Resistivity at 300 K, by material and method

Co (Fm-3m): calculated: GGA-PBEsol 2.1 μΩ cm | measured: 4.7 μΩ cm (A1, 273 K)
hcp Mg (P63/mmc): calculated: r²SCAN 4.144 μΩ cm; GGA-PBEsol 3.795 μΩ cm | measured: 4.46 μΩ cm (298 K, 99.80% pure); 4.39 μΩ cm (polycrystal, 293 K, handbook value); 4.5 μΩ cm (298 K, 99.8% Mg); 4.47 μΩ cm (273 K)